Calculated properties

SevenNet-l3i5 (machine-learned potential) run on Hf2WPd (space group Cmmm) finished: average volume per atom = 18.3 Å³ per atom
PET-OMAD-S (machine-learned potential) run on L12 LaPb3 finished: average volume per atom = 29.5 Å³ per atom; vs experiment: volume 30.16 Å³/atom (diffraction)
optB88-vdW run on Co2AlGe (space group P4/mmm) finished: electronic density of states near the Fermi level (within about 0.2 eV) = 0.399 states/eV per atom, mean Fermi velocity ⟨vF⟩ = 4.533 10⁵ m/s, spin polarization near the Fermi level = 22.42 %, highest spin moment of any atom = 0.630 μB
r2SCAN+D3(BJ) run on Ti3InN2 (space group P63/mmc) finished: electronic density of states near the Fermi level (within about 0.4 eV) = 0.501 states/eV per atom
HSE06 run on AgGaZn5 (space group P4/mmm) finished: E_form = 0.07 eV per atom
PBEsol run on ScAlCO (space group P63mc), uniaxial strain ∥ [1-100]: +1.6% finished: average volume per atom = 11.6 Å³ per atom; vs experiment: unstrained ScAlCO (R-3m): volume 11.55 Å³/atom (293 K, diffraction)
PBEsol run on ZrRuGa (space group Imma) finished: electronic density of states near the Fermi level (within about 0.2 eV) = 0.993 states/eV per atom, polycrystalline shear modulus in the Voigt-Reuss-Hill approximation = 67.87 GPa, polycrystalline Young's modulus (Hill) = 180.9 GPa, direction-averaged Drude plasma frequency = 3.732 eV, directionally averaged resistivity–mean free path product = 11.55 10⁻¹⁶ Ω m², Hill-averaged Poisson ratio = 0.333
r2SCAN run on ordered Ga0.2Al0.8As (space group Imm2) (remark: doubtful) finished: electron effective mass = 0.32 mₑ
HISS run on HfZrSi (space group P4/nmm), in the unit cell of HfTiSi finished: lowest optical-branch frequency at the BZ center (negative for an imaginary mode) = 115.3 cm-1
r2SCAN run on HfRuRhAl (space group F-43m) finished: calculated bandgap = 0.00 eV
SevenNet-0 (machine-learned potential) run on AlGa3O4F4 (space group P-6m2) finished: C44 = 53.97 GPa, Hill-averaged Poisson ratio = 0.313, longitudinal wave velocity of the polycrystalline aggregate = 7.209 km/s, polycrystalline transverse sound velocity = 3.762 km/s, elastic-constant Debye temperature TD = 550.9 K
DD-RSH-CAM run on ordered Cd0.5Hg0.5S (space group Cm), in the unit cell of MgHgS2 finished: calculated direct band gap = 1.609 eV
r2SCAN run on InAl3AsBi3 (space group R3m) (remark: without LO-TO splitting) finished: highest optical phonon frequency at Γ = 342 cm-1
PET-OMat-S (machine-learned potential) run on LaYGa2Zn2 (space group P-3m1) finished: E_form = -0.58 eV per atom
LAK run on ScAgSSe (space group R3m) finished: electron effective mass = 0.78 mₑ
PBEsol run on Cd2SnS4 (space group I-42m) finished: average volume per atom = 25.8 Å³ per atom
GAM run on ordered CdSe0.5Te0.5 (space group P3m1) (remark: doubtful: the gap is so narrow that the bands may be crossed or inverted) finished: calculated direct band gap = 0.110 eV
HSE06 run on L11 PdAg (space group R-3m) (remark: doubtful: it includes the strain energy of another functional's geometry) finished: E_form = -0.12 eV per atom
HISS+SOC run on chalcopyrite CuGaS2, uniaxial strain ∥ [110]: -2% finished: calculated direct band gap = 2.913 eV, strain energy = 2.543 meV atom⁻¹, uniaxial tensile stress (negative in compression) = -2.190 GPa; vs experiment: unstrained CuGaS2 (chalcopyrite, I-42d): band gap 2.38 eV (298 K)
PET-OMAD-S (machine-learned potential) run on AgCuHgSiSe4 (space group I-4) finished: lowest optical-branch frequency at the BZ center (negative for an imaginary mode) = 28.90 cm-1, isotropic average of the lattice thermal conductivity tensor at 300 K = 0.738 W/m-K, lattice thermal conductivity perpendicular to the c axis at 300 K = 0.782 W/m-K, κph ∥ c at 300 K = 0.651 W/m-K, average lattice thermal conductivity of the isotopically pure crystal at 300 K = 0.741 W/m-K
PBEsol run on BaCdCuAs2 (space group I-4m2) finished: basal-plane resistivity scaling figure of merit (ρ0λ) = 22.89 10⁻¹⁶ Ω m², ρ0 × λ (∥ c) = 16.71 10⁻¹⁶ Ω m², Hill-averaged Poisson ratio = 0.324, longitudinal wave velocity of the polycrystalline aggregate = 3.617 km/s, polycrystalline transverse sound velocity = 1.847 km/s, elastic-constant Debye temperature TD = 218.4 K
PET-MAD-S 1.6 (machine-learned potential) run on Cu2Al3 (space group P-3m1), uniaxial strain ∥ [11-20]: -1% finished: lowest optical-branch frequency at the BZ center (negative for an imaginary mode) = 126.7 cm-1
LDA run on ordered AuBr0.5I0.5 (space group P-421m) finished: electron effective mass = 0.50 mₑ
SevenNet-l3i5 (machine-learned potential) run on Pb5ZnS6 (space group P-3m1) finished: C11 = -1512 GPa, C12 = 1631 GPa, C13 = 43.19 GPa, C33 = 83.38 GPa, C44 = -592.5 GPa
optB88-vdW run on CdRh2O4 (space group Fd-3m) finished: calculated direct band gap = 0.877 eV
LDA run on PbRe2O6 (space group P-31m) finished: net magnetization = 0.16 μB/atom
TM run on Mg2HfS3O (space group Cm) finished: E_form = -1.80 eV per atom
SCAN+rVV10 run on Ti3AuN (space group P63/mmc) finished: E_form = -1.21 eV per atom
PBEsol run on P2Se5 (space group Fdd2) finished: E_form = 0.04 eV per atom
PBEsol run on MnP-type ZrTe (space group Pnma) finished: electronic density of states near the Fermi level (within about 0.4 eV) = 0.482 states/eV per atom
LDA run on CsAs (space group Cmcm) finished: calculated bandgap = 0.00 eV
r2SCAN run on Cd2Mg3S3Se2 (space group Imm2) finished: calculated bandgap = 2.38 eV